DFT results

Q: What does DFT-PBEsol give for the (010) surface of beta-PtI2 (P21/c) (8.5 Å film)?
A: The surface energy σ is 0.4 J/m2.

Task: estimate the DFT-PBE result for half-Heusler MnPtSb.
Answer: density of electronic states g(E) within roughly 0.2 eV on either side of the Fermi level 0.265 states/eV per atom, average v$_F$ 7.799 10⁵ m/s, spin polarization P close to the Fermi level 81.22 % and max. atomic spin moment m$_s$ 3.805 Bohr magnetons
Experimentally, it has an ordered moment of 4.02 μB (half-Heusler, for Mn, spin moment only, XMCD sum rules).

Q: What does DFT-r2SCAN give for ThAs (Pm$\bar{3}$m)?
A: The K$_0$ is 101 GPa.
In experiments on ThAs (Fm-3m), the bulk modulus is 118 GPa (high-pressure X-ray diffraction).

Task: estimate the DFT-PBEsol result for Sn$_3$Si$_5$ (Amm2).
Answer: unit cell dimension a 4.142 Å, cell parameter along the b axis 8.200 Å and c-axis length 11.75 Å